{"compound": "NaLiP2Se4", "space_group": "Cm", "method": "PET-OMat-S (machine-learned potential)", "remark": "without LO-TO splitting", "ω_max(Γ) [cm⁻¹]": 404}
{"compound": "ordered Ba0.5Sr0.5RuO3", "space_group": "No. 44", "system": "uniaxial [010] strain of -1.5%", "method": "DFT-PBEsol", "unit-cell parameter a [angstrom]": 5.587, "cell length b [angstrom]": 7.757, "c-axis length [angstrom]": 5.637, "crystallographic density Dx [g/cm3]": 7.112, "mean nearest-neighbor separation [angstrom]": 2.091, "distance from oxygen to the closest atom in its first coordination shell [angstrom]": 1.952}
{"compound": "AlC2CuMn6", "space_group": "No. 123", "method": "DFT-PBE", "remark": "doubtful: it includes the strain energy of another functional's geometry", "formation enthalpy [eV per atom]": -0.07}
{"compound": "Cl2LaP2Ta", "space_group": "No. 166", "method": "PET-OMat-S (machine-learned potential)", "bulk modulus B [GPa]": 63}
{"compound": "Cd6S2SeTe3", "space_group": "Cm", "system": "+1% biaxial strain in the (001) plane", "method": "DFT (LDA)", "unit-cell parameter a [angstrom]": 16.24, "cell length b [angstrom]": 4.385, "c-axis length [angstrom]": 10.19, "crystallographic density Dx [g/cm3]": 5.713, "mean nearest-neighbor separation [angstrom]": 2.601, "distance from sulfur to the closest atom in its first coordination shell [angstrom]": 2.506}
{"compound": "Al2LaO6Y", "space_group": "No. 123", "method": "HSEsol", "calculated Eg [eV]": 4.52}
{"compound": "Al6NbTi", "space_group": "No. 123", "method": "DFT-PBE", "density of electronic states g(E) within roughly 0.2 eV on either side of the Fermi level [states/eV per atom]": 0.295}
{"compound": "MnO4Pb", "space_group": "No. 65", "method": "DFT-PBE", "largest atomic spin magnetic moment [μ_B]": 2.773}
{"compound": "S6Sn2V", "space_group": "No. 164", "system": "2 GPa", "method": "rev-vdW-DF2", "(V − V0)/V0 [%]": -5.168}
{"compound": "MoSi4Ta2Ti", "space_group": "No. 25", "method": "DFT-r2SCAN", "density of electronic states g(E) within roughly 0.2 eV on either side of the Fermi level [states/eV per atom]": 0.405}
{"compound": "K2ClI", "space_group": "R-3m", "method": "MACE-MPA-0 (machine-learned potential)", "V/N [Å³/atom]": 38.8}
{"compound": "ordered AlSe0.25S0.75", "space_group": "No. 156", "method": "PBE+D3(BJ)", "harmonic mean of the directional hole effective masses [m_0]": 0.566, "G_Hill [GPa]": 20.44, "Young's modulus (Voigt–Reuss–Hill average) [GPa]": 51.06, "elastic modulus C11 [GPa]": 106.9, "elastic modulus C12 [GPa]": 28.39}
{"compound": "zinc-blende GaN", "space_group": "No. 216", "system": "ε_biax = +2.4% in the (110) plane, all other strains zero", "method": "DFT-PBE", "remark": "without LO-TO splitting", "ω_max(Γ) [cm⁻¹]": 494, "experiment": "unstrained GaN (F-43m): highest zone-centre phonon = 552 cm⁻¹"}
{"compound": "Fe2PtPdNi4", "space_group": "Pmmm", "method": "DFT-PBE", "density of electronic states g(E) within roughly 0.2 eV on either side of the Fermi level [states/eV per atom]": 0.724, "near-EF spin polarization [%]": -60.29, "largest atomic spin magnetic moment [μ_B]": 3.065}
{"compound": "Si", "space_group": "I4/mmm", "system": "started as I4/mmm", "method": "DFT-r2SCAN", "density of electronic states g(E) within roughly 0.2 eV on either side of the Fermi level [states/eV per atom]": 0.366, "average Fermi velocity [10⁵ m/s]": 18.56, "E − E(diamond structure) [meV atom⁻¹]": 674.2}
{"compound": "CrO6W", "space_group": "No. 35", "method": "LAK", "remark": "doubtful", "harmonic mean of the directional hole effective masses [m_0]": 1.845}
{"compound": "BLuRu", "space_group": "No. 189", "system": "+1% biaxial strain parallel to (0001)", "method": "PET-OMAD-S (machine-learned potential)", "V/N [Å³/atom]": 13.8}
{"compound": "cubic perovskite F3KZn", "space_group": "No. 221", "method": "RPBE", "V/N [Å³/atom]": 14.9, "experiment": "volume = 13.29 Å³/atom (diffraction)"}
{"compound": "CaIn", "space_group": "No. 221", "method": "DFT-r2SCAN", "unit-cell parameter a [angstrom]": 3.847, "crystallographic density Dx [g/cm3]": 4.517, "mean nearest-neighbor separation [angstrom]": 3.332, "distance from indium to the closest atom in its first coordination shell [angstrom]": 3.332, "longest In–neighbour distance in the first coordination sphere [angstrom]": 3.332, "experiment": "a = 3.856 Å (CsCl type)"}
{"compound": "MgI2O6", "space_group": "P3", "system": "+1.6% biaxial strain in the (0001) plane", "method": "PBE+D3(BJ)", "out-of-plane strain normal to (0001) [%]": -1.937}
{"compound": "LaO8ScTa2", "space_group": "No. 3", "method": "SevenNet-l3i5 (machine-learned potential)", "bulk modulus B [GPa]": 136}
{"compound": "Mg2Si", "space_group": "Fm-3m", "method": "r²SCAN+SOC", "Hill-averaged Poisson ratio": 0.161, "longitudinal sound speed in the polycrystalline material [km/s]": 7.974, "polycrystalline transverse sound velocity [km/s]": 5.068, "θD from the mean sound velocity [K]": 600.3, "experiment": "Poisson's ratio = 0.18, Debye temperature = 570 K (from elastic constants, resonant ultrasound)"}
{"compound": "ordered Ga0.75Al0.25N", "space_group": "No. 215", "system": "[111] axis strained by +1%, remaining dimensions unchanged", "method": "PET-OMAD-S (machine-learned potential)", "E(ε) − E(0) [meV atom⁻¹]": 1.261, "uniaxial stress (tension positive) [GPa]": 3.657}
{"compound": "ordered Hf0.5Zr1.5CN", "space_group": "No. 25", "method": "DFT-PBE", "remark": "doubtful: it includes the strain energy of another functional's geometry", "formation enthalpy [eV per atom]": -1.51}